Calculated properties

When Mn incorporated on the Ti sublattice in TiRu3RhAl3 (P4mm) (substitution level 1/4) is calculated with r²SCAN, the lattice parameter a is 3.004 Å, the unit-cell edge length c is 11.99 Å, the doped-site bond distance d_avg, averaged over the 14 nearest neighbours is 2.792 Å and the ΔV/V (per-atom volumes) is -0.489 %.

When Se incorporated on the Te sublattice (site 4 of 4) in ordered CdS0.2Te0.8 (Cm) (substitution level 1/12) is calculated with r²SCAN, the lattice parameter a is 14.99 Å, the lattice constant b is 4.527 Å, the unit-cell edge length c is 11.07 Å, the doped-site bond distance d_avg, averaged over the 4 nearest neighbours is 2.683 Å and the ΔV/V (per-atom volumes) is -1.299 %.

When Rh incorporated on the Pt sublattice in Pt2CuAl (P4/mmm) (substitution level 1/16) is calculated with r²SCAN, the lattice parameter a is 3.968 Å, the unit-cell edge length c is 3.482 Å, the doped-site bond distance d_avg, averaged over the 12 nearest neighbours is 2.680 Å and the ΔV/V (per-atom volumes) is -0.342 %.

When a (11-20) film of ZrTa2WC4 (about 8 Å thick) is calculated with PBEsol, the lattice parameter a is 5.468 Å, the lattice constant b is 10.47 Å, the avg. NN distance rNN is 2.118 Å and the thickness t measured between outermost atomic centres is 6.395 Å.

When Zr substituting for Ba (6-fold site) in Ba3V2O8 (R-3m) (8.33% Zr) is calculated with HSE06 (remark: doubtful: the cell's symmetry or starting geometry may have kept it from a lower structure), the lattice parameter a is 5.802 Å, the unit-cell edge length c is 20.90 Å, the doped-site bond distance d_avg, averaged over the 6 nearest neighbours is 2.171 Å and the ΔV/V (per-atom volumes) is -1.832 %.

When Sb incorporated on the Ni sublattice in wolframite-type nickel molybdate (substitution level 1/4) is calculated with r²SCAN, the lattice parameter a is 4.689 Å, the lattice constant b is 5.665 Å, the unit-cell edge length c is 4.979 Å, the doped-site bond distance d_avg, averaged over the 6 nearest neighbours is 2.145 Å and the ΔV/V (per-atom volumes) is 4.917 %.

When Ta incorporated on the Hf sublattice (site 1 of 2) in ordered Hf0.75Zr0.25C (P4/mmm) (substitution level 1/12) is calculated with r²SCAN, the lattice parameter a is 3.285 Å, the unit-cell edge length c is 9.290 Å, the doped-site bond distance d_avg, averaged over the 6 nearest neighbours is 2.275 Å and the ΔV/V (per-atom volumes) is -0.835 %.

When Ga incorporated on the B sublattice in V5BGe3 (P63/mcm) (substitution level 1/4) is calculated with r²SCAN, the lattice parameter a is 7.342 Å, the unit-cell edge length c is 4.963 Å, the doped-site bond distance d_avg, averaged over the 6 nearest neighbours is 2.387 Å and the ΔV/V (per-atom volumes) is 2.283 %.

When Co substituting for Cu in WPt9Cu2 (P4/mmm) (1 in 8) is calculated with r²SCAN, the lattice parameter a is 3.899 Å, the unit-cell edge length c is 11.62 Å, the doped-site bond distance d_avg, averaged over the 12 nearest neighbours is 2.751 Å and the ΔV/V (per-atom volumes) is 0.073 %.

When a (110) film of SrCaMgP2 (about 8 Å thick (on the ordered crystal's own axes)) is calculated with PBEsol, the lattice parameter a is 6.926 Å, the lattice constant b is 8.503 Å, the avg. NN distance rNN is 2.638 Å and the thickness t measured between outermost atomic centres is 7.505 Å.

We ran PBEsol on Al incorporated on the Fe sublattice in Yb2FeS4 (I41/amd) (substitution level 1/4) and found that its lattice parameter a is 7.558 Å, its unit-cell edge length c is 10.69 Å, its doped-site bond distance d_avg, averaged over the 4 nearest neighbours is 2.285 Å and its ΔV/V (per-atom volumes) is 0.449 %.

We ran r²SCAN on Ti2W2AlC3 (P-6m2) and found that its lattice parameter a is 3.050 Å and its unit-cell edge length c is 23.68 Å.

We ran r²SCAN on Cu8P (I4/mmm) and found that its lattice parameter a is 7.592 Å and its unit-cell edge length c is 3.613 Å.

When SrCuSeF (P4/nmm) is calculated with HSE06, the lattice parameter a is 4.074 Å, the unit-cell edge length c is 8.902 Å, the density is 5.600 g/cm^3, the avg. NN distance rNN is 2.509 Å and the minimum atomic pair distance r_min is 2.487 Å. In the lab, it shows a = 4.063, c = 8.842 Å (diffraction).

When Zr incorporated on the Ni sublattice (14-fold site) in dinickel germanide (Ni2Ge) (P63/mmc) (substitution level 1/24) is calculated with r²SCAN, the lattice parameter a is 4.003 Å, the unit-cell edge length c is 5.154 Å, the doped-site bond distance d_avg, averaged over the 14 nearest neighbours is 2.714 Å and the ΔV/V (per-atom volumes) is 3.572 %.

When W incorporated on the La sublattice in rhombohedral lanthanum gallate (substitution level 1/6) is calculated with r²SCAN, the lattice parameter a is 5.494 Å, the unit-cell edge length c is 13.46 Å, the doped-site bond distance d_avg, averaged over the 3 nearest neighbours is 2.152 Å and the ΔV/V (per-atom volumes) is -0.490 %.